{"compound": "KRbAg2O4", "space_group": "Amm2", "method": "DFT-PBEsol", "remark": "doubtful", "directionally averaged hole effective mass (harmonic mean) [m0]": 4.242}
{"compound": "Pt2Fe3Si2", "space_group": "C2/m", "method": "DFT (r2SCAN)", "average volume per atom [Å³/atom]": 13.1}
{"compound": "FeSi-type ruthenium monosilicide", "space_group": "P2_13", "system": "Ti incorporated on the Ru sublattice, 1 in every 16 substituted", "method": "MACE-MPA-0 (machine-learned potential)", "substitutional energy [eV]": -0.32}
{"compound": "CuSbSe", "space_group": "Pmn2_1", "system": "(100) face, thickness t = 3.8 Å", "method": "v2-sregTM", "calculated bandgap energy [eV]": 0.37}
{"compound": "CaMgYZn", "space_group": "P4mm", "system": "(110) face, thickness t = 12.6 Å", "method": "hybrid DFT (HSE06)", "density of states within about 0.2 eV of the Fermi energy [states/eV per atom]": 0.726}
{"compound": "zinc-blende boron phosphide", "space_group": "F-43m", "method": "DFT-PBEsol", "onset of the high-absorption region (α ≥ 10/μm) [eV]": 3.440, "optical reflectance for 589 nm light [%]": 28.86, "refractive index n (λ = 589 nm)": 3.321, "589 nm extinction coefficient": 0.000, "refractive index n (λ = 193 nm)": 2.569, "193 nm extinction coefficient": 3.889, "experiment": "refractive index = 3.25 (at 589 nm)"}
{"compound": "Fe3Al", "space_group": "Fm-3m", "system": "Cr substituting for Fe (next to 8 Fe), 1 in 24", "method": "DFT (r2SCAN)", "remark": "doubtful", "length of lattice vector a [Å]": 5.786, "average distance from the dopant site to its 8 nearest neighbors [Å]": 2.509, "ΔV_atom/V_atom [%]": 0.003}
{"compound": "PuOsB4", "space_group": "Cmmm", "system": "(010) face, thickness t = 9.4 Å", "method": "DFT (LDA)", "remark": "not the ground state", "density of states within about 0.2 eV of the Fermi energy [states/eV per atom]": 1.184, "degree of spin polarisation around E_F [%]": 77.26, "largest atomic spin magnetic moment [μB]": 4.217}
{"compound": "Y2Fe2CSi2", "space_group": "C2/m", "method": "HISS", "average volume per atom [Å³/atom]": 14.9}
{"compound": "AgCrO3F", "space_group": "C2/m", "system": "sheet, 1 layer", "method": "HSEsol", "remark": "doubtful", "electron band mass [m0]": 4.50}
{"compound": "Y2PtZn3", "space_group": "Pmm2", "method": "hybrid DFT (HSE06)", "density of states within about 0.4 eV of the Fermi energy [states/eV per atom]": 0.518}
{"compound": "Nb8Pt", "space_group": "I4/mmm", "system": "(100) face, thickness t = 9.7 Å", "method": "hybrid DFT (HSE06)", "density of states within about 0.2 eV of the Fermi energy [states/eV per atom]": 0.817}
{"compound": "Mg2Zn3Al2", "system": "thin film exposing the (010) face, slab thickness of about 10 Å, indexed in the ordered cell, Mg atoms nearest the surface replaced with Ag", "method": "DFT (r2SCAN)", "remark": "doubtful", "density of states within about 0.2 eV of the Fermi energy [states/eV per atom]": 0.403}
{"compound": "Mg3Pt12Ge", "space_group": "P4/mmm", "system": "neutral Pt vacancy (site 3 of 5), 32-atom supercell, referenced to the pure elements", "method": "PET-MAD-S 1.6 (machine-learned potential)", "defect formation enthalpy ΔH_f [eV]": 1.45}
{"compound": "HfNb3C2N2", "space_group": "Cm", "system": "neutral C-on-N antisite (next to 2 Hf and 4 Nb), 32-atom cell", "method": "mBEEF", "density of states within about 0.4 eV of the Fermi energy [states/eV per atom]": 0.348}
{"compound": "SrMg2Ag2Sn2", "space_group": "R-3m", "system": "(10-10) surface, 6.8 Å film", "method": "r²SCAN+D3(BJ)", "work function φ [eV]": 3.86}
{"compound": "ScInCrWO8", "space_group": "P3m1", "method": "DFT-PBEsol", "electron band mass [m0]": 2.06}
{"compound": "ZrTaSn2Se8", "space_group": "P2/m", "system": "sheet, 1 layer", "method": "HSE12", "density of states within about 0.2 eV of the Fermi energy [states/eV per atom]": 0.113}
{"compound": "D024 TiNi3", "system": "(0001) face, thickness t = 10.3 Å", "method": "DFT (r2SCAN)", "work function φ [eV]": 5.11}
{"compound": "Mg4Zn4TeSe7", "space_group": "Pm", "method": "DFT-PBEsol", "directionally averaged hole effective mass (harmonic mean) [m0]": 0.388, "mixing energy relative to MgZnTe2 and MgZnSe2 in the Pm structure [meV per atom]": -4.601}
{"compound": "In2AlPAs2", "space_group": "I-4m2", "system": "(100) face, thickness t = 6.2 Å", "method": "hybrid DFT (HSE06)", "calculated bandgap energy [eV]": 1.01}
{"compound": "Mn2GeSe4", "space_group": "I-42m", "method": "DFT-PBEsol", "remark": "not the ground state", "average volume per atom [Å³/atom]": 25.3, "experiment": "Mn2GeSe4 (Pnma): volume = 23.35 Å³/atom (diffraction)"}
{"compound": "ordered Ga0.5Al0.5As", "space_group": "P3m1", "system": "neutral As vacancy (site 2 of 6), supercell of 36 atoms", "method": "hybrid DFT (HSE06)", "calculated energy gap between occupied and unoccupied states [eV]": 0.000}
{"compound": "CaRu4Sn6", "space_group": "I-42m", "method": "DFT-PBEsol", "ΔE_f [eV/atom]": -0.29}
{"compound": "ZrTi5C6", "space_group": "C2/m", "system": "(010) face, thickness t = 4.6 Å", "method": "DFT-PBEsol", "surface energy σ [J/m²]": 3.98}
{"compound": "Ga4Al4Se7S", "space_group": "P3m1", "system": "neutral Se vacancy (site 7 of 7), supercell of 48 atoms", "method": "DFT (LDA)", "calculated widest band gap in the vicinity of the Fermi level [eV]": 0.545, "calculated energy gap between occupied and unoccupied states [eV]": 0.545}
{"compound": "SrCaMnSe3", "space_group": "Cmcm", "system": "neutral Mn vacancy, 36-atom supercell, referenced to the pure elements", "method": "SevenNet-0 (machine-learned potential)", "remark": "not the ground state", "defect formation enthalpy ΔH_f [eV]": 1.10}
{"compound": "MnPt7Ge2", "space_group": "I4/mmm", "system": "(100) face, thickness t = 7.9 Å", "method": "hybrid DFT (HSE06)", "density of states within about 0.2 eV of the Fermi energy [states/eV per atom]": 0.410, "degree of spin polarisation around E_F [%]": -5.41, "largest atomic spin magnetic moment [μB]": 4.480}
{"compound": "CrB-type tantalum monoboride", "system": "(100) face, thickness t = 6.5 Å", "method": "BEEF-vdW", "remark": "doubtful: it includes the strain energy of another functional's geometry", "surface energy σ [J/m²]": 4.34}
{"compound": "magnesium orthovanadate", "space_group": "R-3m", "system": "(0001) face, thickness t = 13.7 Å", "method": "LDA+U", "ionisation energy [eV]": 7.14}
{"compound": "WS2O", "space_group": "P4/mmm", "method": "DFT (LDA)", "calculated bandgap energy [eV]": 0.00}
{"compound": "CaZnPb", "space_group": "P6_3mc", "system": "(11-20) face, thickness t = 11.8 Å", "method": "DFT-PBEsol", "surface energy σ [J/m²]": 0.84}